Within r2SCAN, Ag2TiSe3 [Cmc21, #36] (fixed Ag2SnSe3 cell) is found to have a calculated direct gap Eg,dir of 0.855 eV.
Within LDA, As2STe2 [P2/m, #10] is found to have an average volume per atom of 24.2 Å³/atom.
PAt3 [R-3, #148] (biaxial ε∥ = -0.75%, (0001) plane) was studied in r2SCAN+D3(BJ), where its hole effective mass mh* harmonically averaged over directions equals 1.497 m₀.
Within evGW0@r2SCAN, Mo3S5Se [R3, #146] is found to have a calculated VBM–CBM gap of 0.90 eV.
Within r2SCAN, HfScRu [Pmmm] (-0.75% uniaxial strain along [010]) is found to have a near-Fermi-level density of states (DOS, window half-width ≈ 0.4 eV) of 0.756 states/eV per atom, an E_strained − E_unstrained of 0.516 meV/atom and a uniaxial stress σ (positive in tension) of -1.081 GPa.
GeBiSbTe4 [Cm, #8] was studied in r2SCAN+rVV10, where its formation energy per atom equals -0.13 eV/atom.
Mn4Co3Ni [Amm2, #38] was studied in HSE06, where its calculated VBM–CBM gap equals 0.00 eV.
Within SCAN, MgZr3C [Pm-3m, #221] is found to have a near-Fermi-level density of states (DOS, window half-width ≈ 0.2 eV) of 0.493 states/eV per atom.
Li3AcAs2 [P-3m1, #164] was studied in SevenNet-l3i5 (machine-learned potential), where its C44 equals 22.98 GPa, its Poisson's ratio from the Hill-averaged bulk and shear moduli equals 0.296, its longitudinal wave speed cL in a polycrystal equals 3.650 km s⁻¹, its polycrystalline shear wave velocity equals 1.963 km s⁻¹ and its elastic Debye temperature θD equals 238.0 K.
Within PBEsol, MoSn4 [I-42m, #121] is found to have a density of 8.083 g/cm^3, a mean nearest-neighbour (NN) spacing of 2.751 Å, a unit-cell edge length a of 5.893 Å, a c of 6.754 Å and a mean bond length between the Mo site and its 8 nearest neighbours of 2.781 Å.
Within PBEsol, MnGeO3 ilmenite is found to have a calculated direct gap Eg,dir of 1.036 eV.
Within HSE06, FePt2Ni [P4/mmm] (+1.5% biaxial strain in the (001) plane, other dimensions held) is found to have a magnetization M of 1.43 μB/atom.
MgIrF6 [R-3, #148] was studied in r2SCAN+D3(BJ), where its average volume per atom equals 12.2 Å³/atom.
Within PET-OMat-S (machine-learned potential), MnPt7 [I4/mmm, #139] (under uniaxial strain of +1% in the [110] direction) is found to have an average volume per atom of 15.4 Å³/atom.
C2H2N2S2 [Pbca, #61] (3 GPa) was studied in evGW0@r2SCAN (remark: doubtful: the cells may differ in a second way, such as a distortion that only some of them made, so their differences needn't come from the stated change), where its calculated VBM–CBM gap equals 4.92 eV.
When unstrained Cu2HgGeS4 (I-42m) is measured, the volume is 19.84 Å³/atom (diffraction). Within HSE06, stannite Cu2HgGeS4 (under uniaxial strain of -1% in the [100] direction) is found to have an average volume per atom of 20.1 Å³/atom.
Co6LiZnGa4 [I4/mmm, #139] ((100) plane strained biaxially by +1%, remaining dimensions unchanged) was studied in r2SCAN+SOC, where its calculated VBM–CBM gap equals 0.00 eV.
KPtAu3C6N6 [P312, #149] was studied in HSE06 (remark: doubtful: a missing or small moment may come from starting with too little spin, or none), where its calculated VBM–CBM gap equals 0.00 eV.
Within r2SCANh, Ag2CdSnSe2Te2 [C2, #5] is found to have a calculated direct gap Eg,dir of 0.693 eV.
Within SCAN, Cd3SbI3 [Pm-3m, #221] is found to have a formation energy per atom of -0.42 eV/atom.
Within mBJ, CsAs4N3O6 [P6/mmm, #191] (+5.4% shear, axes [1-100] and [11-20]) (remark: doubtful) is found to have a hole effective mass mh* harmonically averaged over directions of 2.886 m₀.
Within MACE-MPA-0 (machine-learned potential), Ta2TiSiC4 [P3m1, #156] (P3m1 ordered phase, 30% dissimilar pairs) is found to have a C44 of 49.51 GPa, a maximum zone-centre vibrational frequency of the computational cell of 583.5 cm^-1, an energy per atom referenced to the P3m1-ordered phase with 40% unlike pairs of 10.97 meV/atom, a Poisson's ratio from the Hill-averaged bulk and shear moduli of 0.342, a longitudinal wave speed cL in a polycrystal of 5.722 km s⁻¹ and a polycrystalline shear wave velocity of 2.804 km s⁻¹.
Within HSE06, La4Zn4Mg3In [Pm] (on the lattice of La4Zn4Al3In) is found to have a calculated VBM–CBM gap of 0.00 eV.
Ir3AgCu4 [Cm, #8] was studied in SevenNet-0 (machine-learned potential), where its shear modulus (VRH average) equals 49.43 GPa, its Young's modulus (Voigt–Reuss–Hill average) equals 136.0 GPa, its Poisson's ratio from the Hill-averaged bulk and shear moduli equals 0.375, its longitudinal wave speed cL in a polycrystal equals 4.196 km s⁻¹, its polycrystalline shear wave velocity equals 1.874 km s⁻¹ and its elastic Debye temperature θD equals 262.2 K.